DFT results

- Sn2Pb3Si3 (space group P3m1, #156): SevenNet-l3i5 (machine-learned potential) elastic modulus C44 9.38 GPa, Voigt-Reuss-Hill Poisson ratio ν_VRH 0.367, longitudinal sound velocity vl (polycrystalline) 3.099 km s⁻¹, polycrystalline transverse sound velocity 1.419 km s⁻¹, Debye temperature derived from elastic moduli 148.6 K
- Rb2HgF4 (space group I4/mmm), at 2 GPa: LDA (VWN) computed bandgap 1.54 eV
- ordered CaZr0.5Ti0.5O3 (space group P4/mmm, #123), lattice fixed to that of Sr2ZrTiO6: PW91 computed Eg^dir 1.952 eV
- Co2PtSi6 (space group Immm): PBEsol DOS within ~0.2 eV of EF 0.300 states/eV per atom
- Ta2W2CN3 (space group Cm), on the lattice of Ta2Nb2CN3: LAK DOS within ~0.2 eV of EF 0.437 states/eV per atom
- In2NP (space group P-6m2, #187): optB88-vdW (remark: doubtful) DOS within ~0.2 eV of EF 0.215 states/eV per atom
- Cs2AuInI6 (space group Pmn21): MACE-MPA-0 (machine-learned potential) lowest ω_opt(Γ) (< 0 if imaginary) -37.61 cm-1
- Cu2InScO4 (space group P-31m, #162): MACE-MPA-0+D3(BJ) (machine-learned potential) ΔEf -1.87 eV/atom
- zincblende cadmium monoxide: PBE+D3(BJ) bulk modulus K 98 GPa; vs experiment: CdO (Fm-3m): bulk modulus = 150 GPa (powder, high-pressure X-ray diffraction)
- ordered In0.25Ga0.75S (space group P3m1, #156): PBE+D3(BJ) computed Eg^dir 1.209 eV
- ordered Ga0.5Al0.5BN2 (space group P3m1, #156), (0001) in-plane biaxial strain of +1.5%, no out-of-plane cell relaxation: PBEsol effective mass of electrons 0.65 m_0
- GeSiN2O (space group Cm), -2.4% biaxial strain in the (100) plane, other dimensions held: PET-MAD-S 1.6+D3(BJ) (machine-learned potential) E_strain 13.21 meV atom⁻¹, ⟨σ∥⟩ (tension positive) -7.106 GPa
- FePtNi2 (space group P-6m2, #187), [1-100] axis strained uniaxially by +1.2%: PBE mean strain normal to the load axis -0.336 %
- TiRuAl2 (space group Fm-3m, #225), at 4.5 gigapascals: PBEsol (remark: doubtful) maximum spin magnetic moment on a single atom 0.281 μB
- Hf4CN3 (space group Pm-3m, #221): r2SCAN bulk modulus K 283 GPa
- CaGa2 (space group P63/mmc, #194), at 0.5 gigapascals: PET-MAD-S 1.6 (machine-learned potential) average volume per atom 21.0 Å3/atom